PaO₂Br in No. 63; r2SCAN; static εr: 13.7
CuI in No. 164; HSE06; calculated E_gap: 2.95 eV [measured: CuI (F-43m): band gap 2.95 eV]
KPd₃IrTe₅ in No. 160; r2SCAN+rVV10; formation energy: -0.42 eV/atom
BaZrS3 in I4/mcm; HSE06; calculated E_gap: 1.84 eV [measured: BaZrS3 (distorted perovskite, Pnma): band gap 1.85 eV (ceramic, optical measurement)]
Hg₂SO₄ in No. 5; r2SCAN+rVV10; net spin moment: 0.00 μ_B/atom
ZnB2Se4 in I-4; r2SCAN+rVV10, averaged at 300 K; mean hole effective mass mh*: 0.82 m₀
KMg₄BiAs₂ in No. 99; r2SCAN; formation energy: -0.67 eV/atom
CuSn₂ in No. 140; r2SCAN; net spin moment: 0.00 μ_B/atom
15R-ZnS; HSE06; calculated E_gap: 3.40 eV [measured: ZnS (sphalerite, F-43m): band gap 3.6 eV (at Γ)]
AsTeBr in No. 12; r2SCAN+rVV10; average electron effective mass: 0.28 m₀
ilmenite-type KSbO₃, temperature: 300; Boltzmann equation in PET-MAD, on a structure that the potential relaxed and DFT didn't; average lattice thermal conductivity at 300 K from the Boltzmann transport equation with a machine-learned potential: 6.26 W/m-K; maximum directional lattice thermal conductivity κ_lat at T = 300 K (BTE with MLIP force constants): 7.90 W/m-K; lattice thermal conductivity along the least conductive direction at 300 K (BTE, machine-learned potential): 2.98 W/m-K; max/min LTC anisotropy at 300 K (MLIP-BTE): 2.65; κL,avg (300 K, isotopically pure, BTE, MLIP): 6.30 W/m-K; MLIP-BTE average phonon linewidth normalized by frequency at 300 K: 1.7 %
Sr₃In₂P₄ in No. 58; r2SCAN (remark: without LO-TO splitting); highest-frequency Γ mode without LO–TO splitting: 320 1/cm
V₃S₄ in No. 12; r2SCAN; maximum magnetic moment on an individual atom: 1.84 μB; magnetization: 0.00 T; unsigned degree of spin polarisation at EF: 0.0 %; E(lowest non-FM order) − E(FM): -107 meV per magnetic atom
LiMgPdZn in No. 216; PBEsol; net spin moment: 0.00 μ_B/atom
LiSbS₂ in No. 15; HSE06; calculated E_gap: 0.00 eV
AcBiOS₂ in No. 12; r2SCAN; largest principal effective mass of holes: 32.59 m₀; splitting between the top two valence bands at the VBM: 0.02 eV; closest approach in energy of the next band to the lowest conduction band in the vicinity of the CBM: 0.06 eV; smallest separation ΔE_min to the next band for near-edge hole states: 0.01 eV; electron effective mass averaged in the layer plane from r2SCAN: 0.29 m₀
Ta₂CSe₂ in No. 164; r2SCAN+rVV10; net spin moment: 0.00 μ_B/atom
NaBaSb in Pnma; r2SCAN+rVV10; net spin moment: 0.00 μ_B/atom
BiPtS in No. 198; r2SCAN; volume per atom: 21.4 Å3/atom
Föppl-structure Li₂O₂; HSE06; calculated E_gap: 4.68 eV [measured: optical gap 3.0 eV (powder, 295 K, UV/Vis diffuse reflectance)]
LuRu₃H₈ in No. 221; r2SCAN; formation energy: -0.14 eV/atom
KMgH₃ in No. 221; r2SCAN+rVV10; ρ: 1.75 g/cm3; energy above the convex hull of competing phases: -19 meV atom⁻¹; cohesive energy of the solid: 2.33 eV/atom
CdXe3 in P63/mmc; r2SCAN+rVV10; formation energy: 0.15 eV/atom
NaTl₂GaF₆ in No. 4; r2SCAN; net spin moment: 0.00 μ_B/atom